Crystal & Space group & System & Functional & Remark & Result & observed \\
\hline
rock-salt CaS & Fm-3m & -1.5% biaxial strain in the (001) plane & r²SCAN & doubtful & electron effective mass 0.42 electron masses & - \\
monoclinic ZrO2 & - & (010) plane strained biaxially by +0.8% & rigid-ion Morse (force field) & - & energy relative to the unstrained cell 0.950 meV/atom; mean in-plane stress, positive in tension 1.484 GPa & - \\
W2S3Se & #44 & - & r2SCAN+D3(BJ) & - & density 8.066 g/cm³; mean distance to the nearest neighbour 2.425 Å; lattice constant a 3.201 Å; lattice constant b 25.21 Å; lattice constant c 5.540 Å; mean distance from the W site to its 6 nearest neighbours 2.437 Å & - \\
alpha-SnO & P4/nmm & - & rVV10 & doubtful & lattice constant c 4.946 Å & c = 4.816 Å (litharge type (B10)) \\
YScO3 & P3m1 & at 4.5 GPa & r²SCAN & - & lattice constant a 3.509 Å; lattice constant c 5.634 Å; density 5.026 g/cm³; mean distance to the nearest neighbour 2.154 Å; mean distance from the Y site to its 8 nearest neighbours 2.421 Å & YScO3 (perovskite, Pnma) at ambient pressure: density 4.931 g/cm³ (from unit-cell volume) \\
GaAl2N3 & #8 & (001) plane strained biaxially by +3.6% & r²SCAN & - & calculated band gap 3.17 eV & GaAl2N3 (alloy, P63mc): band gap 4.87 eV (film, optical transmittance and reflectance) \\
KNbO3 & #99 & ε_[110] = -0.75%, uniaxial & r²SCAN & - & calculated band gap 2.02 eV & - \\
TaNbAsP & Imm2 & - & GGA-PBE & - & longest distance from As to its first shell of neighbours 2.624 Å & - \\
Mg4HfSiO8 & C2/m & at 16 GPa & r²SCAN & - & electron effective mass 0.51 electron masses & - \\
CaAuAs & #194 & - & r²SCAN & - & volume 22.4 Å³ per atom & - \\
PbMgS2 & #160 & - & HSE06@PBE & - & calculated band gap 1.78 eV & - \\
TiVGeSi3 & #5 & ε_[100] = -2.4%, uniaxial & GGA-PBE & - & volume 13.7 Å³ per atom & - \\
MnCoPd & #107 & - & GGA-PBEsol & - & formation energy 0.10 eV per atom & - \\
AlGaV2Se8 & #5 & under biaxial strain of +1.5% in the (001) plane, other dimensions fixed & GGA-PBE & doubtful: it includes the strain energy of another functional's geometry & energy relative to the unstrained cell -8.576 meV/atom & - \\
β-quartz GeO2 & - & - & rigid-ion Morse (force field) & - & volume 17.1 Å³ per atom & GeO2 (P42/mnm): volume 9.26 Å³/atom (diffraction) \\
paraelectric SbSI & - & ε_[010] = +2.4%, uniaxial & HSE06@PBE & - & calculated smallest direct gap 2.420 eV & unstrained SbSI (paraelectric, Pnma): smallest direct gap 1.88 eV (along c, 298 K, E parallel to c, absorption edge) \\
ZrTi3Si4 & #25 & - & PET-OMAD-S (machine-learned potential) & - & lowest optical phonon at the zone centre (negative if imaginary) 63.42 cm⁻¹ & - \\
HgZn2Sn3P6 & #115 & (110) plane strained biaxially by +1% & PW91 & - & energy relative to the unstrained cell 1.249 meV/atom; mean in-plane stress, positive in tension 0.825 GPa & - \\
ZrSnSe4 & #164 & - & PBE+D3(BJ) & - & calculated smallest direct gap 0.803 eV & - \\
Li2InScO4 & #164 & - & GGA-PBEsol & - & formation energy -2.31 eV per atom & - \\
NbMoTe4 & P-6m2 & - & rVV10 & - & volume 27.2 Å³ per atom & - \\
HfNiSi2 & #31 & ε_[100] = +0.75%, uniaxial & GGA-PBE & - & lattice constant a 3.895 Å; lattice constant b 5.669 Å; lattice constant c 5.164 Å; density 8.544 g/cm³; mean distance to the nearest neighbour 2.467 Å; shortest distance from Ni to its first shell of neighbours 2.380 Å & - \\
Li2H2OS & #6 & - & PBE+U & - & calculated smallest direct gap 3.465 eV & - \\
NaBiS2 & C2/m & - & PBEsol+D3 & doubtful: it includes the strain energy of another functional's geometry & energy relative to the I41/amd order -25.41 meV/atom & - \\
InAl2P2Sb & #156 & at the lattice parameters of InAl2P2As & GGA-PBEsol & - & mean distance to the nearest neighbour 2.373 Å; mean distance from the Sb site to its 4 nearest neighbours 2.578 Å & - \\
B20 RuGe & #198 & external pressure of 3 GPa & CHGNet 0.3.0 (machine-learned potential) & - & volume 14.2 Å³ per atom & - \\
HgCd3S3Se & #156 & - & Stillinger-Weber (force field) & - & elastic constant C44 31.24 GPa & - \\
SrCeO3 & P3m1 & -3% biaxial strain in the (0001) plane & GGA-PBE & without LO-TO splitting & highest zone-center phonon 496 cm⁻¹ & - \\
Ge2ZrTiO8 & P2 & - & GGA-PBE & - & volume 12.0 Å³ per atom & - \\
SrCaTi2O6 & #121 & - & AM05 & doubtful & hole mass (harmonic mean over directions) 1.800 m_e & - \\
SnGe3O8 & #148 & - & TPSS & doubtful & hole mass (harmonic mean over directions) 2.666 m_e & - \\
NaO3Cl & P21/m & - & GGA-PBEsol & - & bulk modulus 25 GPa & NaO3Cl (cubic, P213): bulk modulus 25.58 GPa (298 K, adiabatic, from single-crystal constants, ultrasonic pulse) \\